First-principles data

1. GaPd2Ti2Sb (No. 122): DFT (PBEsol) V/N 18 A^3/atom
2. Cu5CsSe3 (No. 51): DFT (PBEsol) V/N 20 A^3/atom; vs measured: volume 20.49 Å³/atom (300 K, diffraction)
3. ordered Y2HfAs1.5P1.5 (No. 8): DFT (PBEsol) V/N 21 A^3/atom
4. La6CO5 (No. 12): DFT (PBEsol) V/N 17 A^3/atom
5. ordered ZrPtSi0.5Ge0.5 (No. 31): PET-OMat-S (machine-learned potential) V/N 17 A^3/atom
6. Cu2NiCo4Ru (No. 71): SevenNet-l3i5 (machine-learned potential) V/N 11 A^3/atom
7. In4MgLiSr6 (No. 12): HSE03 V/N 35 A^3/atom
8. ordered HgAl3.5In0.5Sb4Te (No. 6): N12 V/N 30 A^3/atom
9. GeBi2S2Te2 (R3m): r2SCAN+rVV10 V/N 28 A^3/atom
10. RbNa2AsO4 (I222): DFT (PBEsol) V/N 16 A^3/atom
11. A15 PdV3: DFT (PBEsol) V/N 13 A^3/atom; vs measured: volume 13.96 Å³/atom (diffraction)
12. Ru2Co3Rh3 (No. 10): DFT (PBEsol) V/N 12 A^3/atom